Simulation summary

Task: estimate the PET-MAD-S 1.6 (machine-learned potential) result for CdSbS2Br (space group C2/m) (uniaxial strain ∥ [100]: -1.5%).
Answer: strain energy Es 0.748 meV per atom and uniaxial normal stress (compression negative) -0.631 GPa

Q: What does DFT-PBE give for BaCoSO (space group Cmcm) (magnetic moments reversed on every other (100) plane)?
A: The D(E) averaged from about 0.4 eV below to about 0.4 eV above EF is 0.638 states/eV per atom and the maximum local spin moment is 2.219 μ_B.
Experiment gives BaCoSO (orthorhombic, BaZnSO type, Cmcm) an ordered moment of 2.75 μB (for Co, neutron powder diffraction).

Task: estimate the DFT-PBE result for Na4MgTe2Cl2 (space group I4/mmm) (uniaxial strain ∥ [110]: -0.75%).
Answer: strain energy Es 0.213 meV per atom and uniaxial normal stress (compression negative) -0.347 GPa

Q: What does PET-OMat-S (machine-learned potential) give for WO2 (tungsten dioxide) (space group Pa-3)?
A: The isotropic shear modulus μ (Hill approximation) is 71.16 GPa, the Young's modulus (Voigt–Reuss–Hill average) is 195.8 GPa, the c11 is 329.7 GPa, the c12 is 228.6 GPa, the c44 is 89.47 GPa and the isotropic Poisson ratio (VRH) is 0.376.

Q: What does DFT-PBE give for In2CTe (space group R3m) (uniaxial strain ∥ [0001]: -0.75%)?
A: The cell volume per atom is 25.3 A^3/atom.

Q: What does CHGNet 0.3.0 (machine-learned potential) give for W2MoO9 (space group P-3m1)?
A: The lowest zone-centre optic mode frequency (negative when imaginary) is -202.3 cm-1.

Task: estimate the PET-OMat-S+D3(BJ) (machine-learned potential) result for ordered Hf0.5Zr0.5Se2 (space group C2/m).
Answer: cell volume per atom 24.3 A^3/atom

Task: estimate the PW91 result for FeCo2Au4 (space group R-3m).
Answer: total magnetic moment per atom 0.91 Bohr magnetons per atom

Task: estimate the HSE06@PBE result for Cs2SnBr6 (cesium hexabromostannate) (space group Fm-3m) (constrained to the Cs2SnI6 lattice).
Answer: calculated direct band gap 2.801 eV

Q: What does DFT-PBE give for ordered MnSe0.75Te0.25 (space group Pmm2)?
A: The maximum local spin moment is 3.930 μ_B.

Task: estimate the DFT-PBEsol result for ordered Nb0.5Ta0.5Co2 (space group F-43m).
Answer: D(E) averaged from about 0.2 eV below to about 0.2 eV above EF 1.531 states/eV per atom

Q: What does MACE-MPA-0 (machine-learned potential) give for LaCuOTe (lanthanum copper oxytelluride) (space group P4/nmm)?
A: The enthalpy of formation is -1.97 eV per atom.

Q: What does PBE+D3(BJ) give for ordered GaSe0.5S0.5 (space group P6_3mc) (under uniaxial strain of +2% in the [1-100] direction, other dimensions fixed)?
A: The average nearest-neighbor distance ⟨dNN⟩ is 2.415 Å, the min. Ga–1NN distance is 2.377 Å and the longest Ga–neighbour distance in the first coordination sphere is 2.465 Å.

Q: What does DFT-PBEsol give for AlAg (space group C2/m) (constrained to the AlCu lattice)?
A: The D(E) averaged from about 0.2 eV below to about 0.2 eV above EF is 0.173 states/eV per atom.

Q: What does DFT-PBEsol give for Ga4NPAs2 (space group R3m) (on the lattice of Al4NPAs2)?
A: The D(E) averaged from about 0.2 eV below to about 0.2 eV above EF is 0.071 states/eV per atom.

Task: estimate the GW (G₀W₀@PBE) result for ordered Ge0.75Si0.25O2 (space group C2/m) (uniaxial strain ∥ [100]: -0.8%).
Answer: calculated direct band gap 4.627 eV

Task: estimate the DFT-PBE result for Hg6ZnSeTe6 (space group R3m) (under biaxial strain of -1% in the (0001) plane).
Answer: length of lattice vector a 4.581 Å, lattice parameter c 79.92 Å, ρ 7.249 g/cm^3, average nearest-neighbor distance ⟨dNN⟩ 2.793 Å, min. Te–1NN distance 2.683 Å and longest Te–neighbour distance in the first coordination sphere 2.884 Å

Task: estimate the DFT (LDA) result for cubic zirconium nitride.
Answer: c44 123.8 GPa, isotropic Poisson ratio (VRH) 0.255, polycrystalline longitudinal sound velocity 8.198 km/s, polycrystalline shear wave velocity 4.699 km/s and ΘD (elastic) 686.0 K
In experiments on it, the C44 is 138 GPa (rock salt), the Poisson's ratio is 0.25 and the Debye temperature is 515 K (B1, calorimetric, computed per mole of metal atoms, not per mole of all atoms, low-temperature specific heat).

Q: What does DFT-PBEsol give for beta-tridymite silica (space group P6_3/mmc) (under uniaxial strain of +1.6% in the [0001] direction, other dimensions fixed)?
A: The calculated direct band gap is 5.345 eV.
In experiments on unstrained SiO2 (P42/mnm), the optical gap is 8.75 eV (single crystal, 290 K, optical absorption threshold).

Q: What does HSE06@PBE give for ordered ZnS0.5Se0.5 (space group R3m) (uniaxial strain ∥ [0001]: +1.6%)?
A: The calculated electronic band gap is 2.48 eV.

Task: estimate the HSE06@PBE result for In7Te10 (space group R32) (under biaxial strain of -1.2% in the (11-20) plane).
Answer: calculated electronic band gap 1.63 eV

Task: estimate the DFT-PBEsol result for In5P2As3 (space group Imm2) (+2% biaxial strain in the (010) plane, other dimensions held).
Answer: calculated electronic band gap 0.00 eV
In the lab, In5P2As3 (alloy, F-43m) shows a band gap of 0.79 eV (film, 77 K, photoluminescence).

Task: estimate the DFT-r2SCAN result for Co3Ag (space group P-6m2).
Answer: total magnetic moment per atom 1.34 Bohr magnetons per atom

Task: estimate the revPBE+D3(BJ) result for a freestanding sheet of ordered InGa0.5Al0.5Se3 (under an in-plane biaxial strain of +1.5%).
Answer: conduction band minimum below the vacuum level 4.33 eV